- cubic rubidium hexabromotellurate(IV): HSE volume 37.0 Å³ per atom
- NaOsF₆ (R3̄): MS0 volume 13.2 Å³ per atom
- Ga₃AlBP₅ (R3m), ε_[112̄0] = -1.5%, uniaxial: r²SCANh volume 18.4 Å³ per atom
- Sb₂OSe₂ (Cmc2₁): SevenNet-l3i5 (machine-learned potential) volume 24.7 Å³ per atom
- BaNiRuGe₂ (F222): LDA volume 19.3 Å³ per atom
- Ba3MgO4 (P63/mmc): rigid-ion Morse (force field) volume 19.0 Å³ per atom
- CaLaIrZn (Amm2): r²SCAN volume 24.6 Å³ per atom
- ScPt₂Sn (P6₃/mmc): r²SCAN volume 18.6 Å³ per atom; vs observed: ScPt2Sn (Fm-3m): volume 17.28 Å³/atom (diffraction)
- Hf₈Ga₂SiGe (P422): HSE volume 19.5 Å³ per atom
- Ti₁₀PbSi (C2/m): r²SCAN volume 17.2 Å³ per atom
- AlCu (P6/mmm): AM05 volume 14.8 Å³ per atom; vs observed: AlCu (C2/m): volume 14.03 Å³/atom (diffraction)
- HgAl2Te4 (I-4): GGA-PBEsol volume 31.7 Å³ per atom
- Sr₆Te₅Se (C2/m): GGA-PBEsol volume 35.0 Å³ per atom
- BaGa₂Se₂Te₂ (Cccm): HISS volume 32.7 Å³ per atom
- MgZnSn (P6₃/mmc): r²SCAN volume 20.4 Å³ per atom
- Ba₂MgIn₃ (Cm), biaxially strained by +0.75% in the (001) plane: r²SCAN volume 33.4 Å³ per atom